Calculated properties

compound	space group	case	functional	remark	top optical phonon [cm-1]	experiment
strontium magnesium oxide Sr2Mg3O5	Immm	+0.8% uniaxial strain along [001]	r²SCAN	without LO-TO splitting	586	-
MnGa2S2Se2	P1	-	GGA-PBEsol	without LO-TO splitting	336	-
vanadium bismuth telluride VBiTe	Pmn21	-	GGA-PBEsol	not the ground state; without LO-TO splitting	266	-
Co2N	Pnnm	+2.4% biaxial strain in the (001) plane, other dimensions held	HSE	without LO-TO splitting	604	-
Hg2GeSiAs4	I-4	+2% uniaxial strain along [001]	SOGGA	without LO-TO splitting	366	-
Fe2Ni intermetallic	Cmmm	-	MACE-MPA-0 (machine-learned potential)	without LO-TO splitting	226	-
Mg2Zn2SeTe3	P-4m2	-	GGA-PBEsol	without LO-TO splitting	309	-
AgSbS	C2/m	at 6 GPa	LDA	without LO-TO splitting	275	-
CrSi2	Fddd	+2% biaxial strain in the (001) plane	rev-vdW-DF2	without LO-TO splitting	493	unstrained CrSi2 (P6422): highest zone-centre phonon = 456 cm⁻¹ (single crystal, 295 K, circularly polarised Raman)
FePt2In intermetallic	P4/mmm	-	GGA-PBEsol	not the ground state; without LO-TO splitting	244	-
CaWO4	I41/a	+2% uniaxial strain along [001], other dimensions held	GGA-PBEsol	without LO-TO splitting	903	unstrained CaWO4 (I41/a): highest zone-centre phonon = 910 cm⁻¹ (spontaneous Raman)
tetragonal platinous sulfide	-	-0.5% uniaxial strain along [100]	CHGNet 0.3.0 (machine-learned potential)	without LO-TO splitting	191	-
scandium niobium silicide ScNb2Si	P4/mmm	on the lattice of ScNb2Al	r²SCAN	without LO-TO splitting	315	-
chalcopyrite AgTlSe2	I-42d	-1.5% biaxial strain in the (100) plane	r²SCAN	without LO-TO splitting	176	-
rubidium zinc oxide Rb2ZnO2	Ibam	-	r²SCAN	without LO-TO splitting	479	-
ZrRh2Li	P4/mmm	+1.2% shear strain between [110] and [001]	GGA-PBEsol	without LO-TO splitting	456	-
CdZn3SeTe3	Amm2	-	Stillinger-Weber (force field)	without LO-TO splitting	297	-
tin zirconium selenide Sn2ZrSe6	R-3	-	rVV10	without LO-TO splitting	218	-
Mg2Hg2S3Se	R3m	on the lattice of Mg2Cd2S3Se	PET-OMat-S (machine-learned potential)	without LO-TO splitting	349	-
LaLiOSe	P4/nmm	-	GGA-PBEsol	without LO-TO splitting	480	-
zinc orthogermanate	Imma	-	SevenNet-l3i5+D3(BJ) (machine-learned potential)	without LO-TO splitting	660	Zn2GeO4 (R-3): highest zone-centre phonon = 802 cm⁻¹ (micro-Raman)
niobium platinum silicide NbPtSi	Pnma	-	r²SCAN	without LO-TO splitting	425	-
Ru2AgCu3 intermetallic	Amm2	-	GGA-PBEsol	without LO-TO splitting	238	-
MgCa2F6	P-31m	+3% uniaxial strain along [0001], other dimensions held	r²SCAN	without LO-TO splitting	420	-
Pb4CdSTe4	R-3m	-0.8% biaxial strain in the (0001) plane	PET-OMAD-S (machine-learned potential)	without LO-TO splitting	180	-
lead titanium fluoride PbTiF6	Fm-3m	-	LDA	without LO-TO splitting	646	-
In3Ga4P4As3	R3m	-	PET-OMat-S (machine-learned potential)	without LO-TO splitting	345	-
Pb5Se4Te	R-3m	at 4 GPa	GFN1-xTB (tight binding)	without LO-TO splitting	197	-
PtCu	Pm-3m	-	EAM (force field)	without LO-TO splitting	212	-
potassium sodium sulfide KNaS	Pnma	on the lattice of KCuS	HSE	without LO-TO splitting	400	-
ZrPtAg2 intermetallic	Cmcm	-	GGA-PBEsol	without LO-TO splitting	207	-
zinc molybdenum nitride Zn3MoN4	Pmn21	-	PET-OMat-S (machine-learned potential)	without LO-TO splitting	811	-